Calculated properties

Sb3AlN3As in Pm was studied in HSE06, where its calculated bandgap energy equals 0.00 eV. Within optB88-vdW, ZnCN$_2$ in I$\bar{4}$2d is found to have a calculated bandgap energy of 3.32 eV. Experimentally, it has a band gap of 4.32 eV (indirect gap). Ti$_4$GaPb in P$\bar{6}$m2 was studied in LAK, where its calculated bandgap energy equals 0.00 eV. SrPd$_7$ in Fm$\bar{3}$m (on the lattice of CaPd7) was studied in HSE12, where its calculated bandgap energy equals 0.00 eV.